DFT results

Crystal, Symmetry, System, Method, Result, observed
SrAuMnAs2, "I-4m2, tetragonal", -, GGA-PBEsol, DOS within ~0.2 eV of EF 0.270 states/eV per atom; spin polarization ratio near the Fermi energy 49.48 %; maximum spin magnetic moment on a single atom 3.596 μ_B, -
W2SeTe3, "P3m1, trigonal", at 6 GPa, r2SCAN+rVV10, average volume per atom 22.0 A^3/atom, -
SnHfO3, "R-3, rhombohedral", "-4.5% biaxial strain in the (0001) plane, other dimensions held", r²SCAN, computed energy band gap 1.87 eV, -
wurtzite InP, P63mc, +1.6% uniaxial strain along [1-100], HSE06@PBE, computed energy band gap 1.34 eV, "InP (P63mc): band gap 1.42 eV (nanostructure, 300 K, photoluminescence)"